Ca$_2$CuFeO$_3$S in No. 129 was studied in HSE06, where its calculated smallest direct gap equals 2.55 eV.
Li$_2$HfTeO$_6$ in No. 34 was studied in HSE06, where its calculated smallest direct gap equals 5.30 eV and its bandgap calculated with spin–orbit coupling (SOC) equals 5.28 eV. As measured, Li2HfTeO6 (R3) has a band gap of 3.98 eV (powder).
GaHfSbO$_6$ in No. 7 was studied in r2SCAN+rVV10, where its calculated smallest direct gap equals 2.33 eV.
Within HSE06, Li2NiP4O12 in P-1 is found to have a calculated smallest direct gap of 6.01 eV, a density of 2.56 g/cm³ and a decomposition energy ΔE$_d$ (compound minus competing phases) of -4 meV per atom.
Within HSE06, sinoite (disilicon dinitride oxide) is found to have a calculated smallest direct gap of 6.68 eV.
Within HSE06, NiCoMnMo4B7N7S8Cl6 in P-3 is found to have a calculated smallest direct gap of 1.85 eV.
NbVO$_5$ (niobium vanadium oxide) in No. 9 was studied in HSE06, where its calculated smallest direct gap equals 3.65 eV.
AgMn2AlTe4 in I-4 was studied in HSE06, where its calculated smallest direct gap equals 2.39 eV and its bandgap calculated with spin–orbit coupling (SOC) equals 2.22 eV.
Within r2SCAN, Cu$_3$ScO$_3$ (copper scandium oxide) in No. 193 is found to have a calculated smallest direct gap of 1.22 eV.
Within r2SCAN+rVV10, AsTeO$_4$Br in No. 11 is found to have a calculated smallest direct gap of 3.46 eV.
BaS$_3$O$_9$ in No. 44 was studied in HSE06, where its calculated smallest direct gap equals 4.05 eV, its density equals 2.37 g/cm³ and its decomposition energy ΔE$_d$ (compound minus competing phases) equals -5 meV per atom.
Within HSE06, cubic cesium hexabromostannate is found to have a calculated smallest direct gap of 2.36 eV.
Within HSE06, Ba$_2$TcO$_4$ (barium technetium oxide) in No. 139 is found to have a calculated smallest direct gap of 3.07 eV, a density of 6.73 g/cm³ and a decomposition energy ΔE$_d$ (compound minus competing phases) of -27 meV per atom.
CuMgCoO3 in P21/m was studied in r2SCAN+U, where its calculated smallest direct gap equals 1.12 eV.
MgZr$_2$O$_5$ (magnesium zirconium oxide) in No. 63 was studied in HSE06, where its calculated smallest direct gap equals 6.16 eV.
Ag$_2$CuAsS$_4$ in No. 121 was studied in HSE06, where its calculated smallest direct gap equals 1.02 eV.
Within HSE06, Sc$_2$(SeO$_3$)$_3$ (scandium selenite) in No. 160 is found to have a calculated smallest direct gap of 4.36 eV.
ZnNi$_2$GeO$_5$ in No. 15 was studied in r2SCAN+U, where its calculated smallest direct gap equals 2.46 eV.
Within r2SCAN+rVV10, YAl3Te6 in P21/c (no spin) is found to have a calculated smallest direct gap of 2.09 eV.
Co$_2$GeO$_4$ (cobalt orthogermanate) in No. 122 was studied in HSE06, where its calculated smallest direct gap equals 3.28 eV and its bandgap calculated with spin–orbit coupling (SOC) equals 3.12 eV. Measurements on Co2GeO4 (Fd-3m) find a band gap of 3.16 eV (diffuse reflectance).
Within HSE06, ErRuO$_4$ (erbium ruthenium oxide) in No. 2 (remark: 4f levels left out) is found to have a calculated smallest direct gap of 1.88 eV.
AuGaTe$_2$ (gold gallium telluride) in No. 121 was studied in r2SCANh, where its calculated smallest direct gap equals 1.29 eV, its bandgap calculated with spin–orbit coupling (SOC) equals 1.16 eV, its density equals 6.70 g/cm³ and its decomposition energy ΔE$_d$ (compound minus competing phases) equals 44 meV per atom.
CaHf(BH$_4$)$_6$ in No. 202 was studied in r2SCANh, where its calculated smallest direct gap equals 5.50 eV, its density equals 1.62 g/cm³ and its decomposition energy ΔE$_d$ (compound minus competing phases) equals 9 meV per atom.
Within r2SCAN+rVV10, SnNb$_2$O$_7$ (tin niobium oxide) in No. 14 is found to have a calculated smallest direct gap of 2.63 eV.